{"formula": "Sr4V3O10", "sg": "I4/mmm", "case": "+1% biaxial strain in the (001) plane", "xc": "DFT (LDA)", "computed band gap [eV]": 0.00}
{"formula": "ordered Mg0.5Cd0.5Sn4Se5", "sg": "P3m1", "xc": "DFT-PBEsol", "computed band gap [eV]": 0.00}
{"formula": "Al2ScInN4", "sg": "P2/m", "case": "+0.8% uniaxial strain along [001]", "xc": "DFT (LDA)", "computed band gap [eV]": 1.77}
{"formula": "rhombohedral aluminum carbide", "sg": "R-3m", "case": "[0001] axis strained uniaxially by -1%", "xc": "DFT-PBE", "computed band gap [eV]": 1.30, "experiment": "unstrained Al4C3 (R-3m): band gap 2.3 eV (single crystal, optical absorption)"}
{"formula": "gamma-titanium monohydride", "sg": "P4_2/mmc", "xc": "MS2", "computed band gap [eV]": 0.00}
{"formula": "Ge2N2O", "sg": "Cmc2_1", "case": "[010] axis strained uniaxially by +3%", "xc": "HSE06@PBE", "computed band gap [eV]": 4.04}
{"formula": "ordered Mg0.5Cd0.25Zn0.25Te", "sg": "Cm", "xc": "HSE06@PBE", "computed band gap [eV]": 2.08}
{"formula": "ordered Sc0.4In0.4Al0.2N", "sg": "Imm2", "xc": "DFT-PBE", "computed band gap [eV]": 1.53}
{"formula": "MgF2", "sg": "P-3m1", "xc": "HSE06@PBE", "computed band gap [eV]": 9.00, "experiment": "MgF2 (P42/mnm): band gap 12.2 eV"}
{"formula": "Ga3AlB2N6", "sg": "Cm", "xc": "DFT-r2SCAN", "computed band gap [eV]": 1.83}
{"formula": "TiO2 (titanium dioxide)", "sg": "P6_222", "xc": "DFT-HSE06", "computed band gap [eV]": 5.07, "experiment": "TiO2 (phase not stated): band gap 3.2 eV (pure)"}
{"formula": "ordered Ge1.5Si1.5N4", "sg": "Pm", "case": "under biaxial strain of +1.5% in the (001) plane, other dimensions fixed", "xc": "HSE06@PBE", "computed band gap [eV]": 4.52}
{"formula": "ordered Hf0.5Zr0.5O2", "sg": "P-4m2", "case": "(001) biaxial strain, ε = +1.2%", "xc": "BLYP", "computed band gap [eV]": 4.03}
{"formula": "wurtzite MgTe", "sg": "P63mc", "case": "+4.5% biaxial strain in the (10-10) plane, other dimensions held", "xc": "DFT-HSE06", "computed band gap [eV]": 2.74, "experiment": "unstrained MgTe (β, wurtzite, P63mc): band gap 3.49 eV (direct)"}
{"formula": "Ba2ZrHfO6", "sg": "P4/mmm", "xc": "DFT-r2SCAN", "computed band gap [eV]": 3.74}
{"formula": "ordered MoS1.25Se0.75", "sg": "Pm", "case": "Pm ordered phase, 50% dissimilar pairs", "xc": "PBE+D3(BJ)", "computed band gap [eV]": 0.72}
{"formula": "ZrAuSiAs", "sg": "P4/nmm", "case": "with the lattice vectors of ZrCuSiAs", "xc": "DFT (LDA)", "computed band gap [eV]": 0.00}
{"formula": "GeSnC", "sg": "P3m1", "xc": "WC", "computed band gap [eV]": 0.00}
{"formula": "FeCo", "sg": "Pm-3m", "case": "with the lattice vectors of BeCo", "xc": "DFT-PBEsol", "computed band gap [eV]": 0.00, "experiment": "unstrained FeCo (phase not stated): band gap 0 eV (metallic, no gap)"}
{"formula": "Ba3Ag2", "sg": "R-3", "case": "+2% strain along [11-20], no Poisson relaxation", "xc": "DFT-PBEsol", "computed band gap [eV]": 0.00}
{"formula": "AgAl5S8", "sg": "F-43m", "xc": "PBE0", "computed band gap [eV]": 3.02}
{"formula": "ordered W0.5Mo0.5S1.5Se0.5", "sg": "P3m1", "case": "+3% strain along [1-100], no Poisson relaxation", "xc": "PBE+D3(BJ)", "computed band gap [eV]": 0.57}
{"formula": "Ga3AlSb2As2", "sg": "Pmm2", "case": "+1% biaxial strain in the (100) plane", "xc": "DFT-PBE", "remark": "doubtful: the gap is so narrow that the bands may be crossed or inverted", "computed band gap [eV]": 0.04}
{"formula": "TiTa2NbC4", "sg": "Cmmm", "case": "(001) biaxial strain, ε = +0.8%", "xc": "DFT (LDA)", "computed band gap [eV]": 0.00}
{"formula": "Ge4SSeTe2", "sg": "Pm", "xc": "revPBE", "computed band gap [eV]": 0.28}
{"formula": "Na3AgH4O4", "sg": "Cm", "case": "-1.5% uniaxial strain along [010]", "xc": "HSE06@PBE", "computed band gap [eV]": 2.77}
{"formula": "InGaAlP3", "sg": "Cm", "xc": "DFT-PBEsol", "computed band gap [eV]": 1.42}
{"formula": "Sc2TaBiN4", "sg": "P-6m2", "case": "[1-100] axis strained uniaxially by -1.5%", "xc": "DFT-PBE", "computed band gap [eV]": 0.00}
{"formula": "Ge2SiC", "sg": "P-4m2", "xc": "revPBE+D3(BJ)", "computed band gap [eV]": 0.00}
{"formula": "nickel aluminate spinel", "case": "+1.5% strain along [110], no Poisson relaxation", "xc": "DFT-PBEsol", "computed band gap [eV]": 0.00, "experiment": "unstrained NiAl2O4 (spinel, Fd-3m): optical gap 3.34 eV (ceramic, 298 K, direct-transition plot, UV-Vis absorption)"}
{"formula": "Ta2O5 (tantalum pentoxide)", "sg": "Cmmm", "xc": "DFT-r2SCAN", "computed band gap [eV]": 2.60, "experiment": "Ta2O5 (phase not stated): band gap 4.0 eV (approximate)"}
{"formula": "ordered ZnS0.8Se0.2", "sg": "I-4m2", "xc": "PBE0", "computed band gap [eV]": 3.72}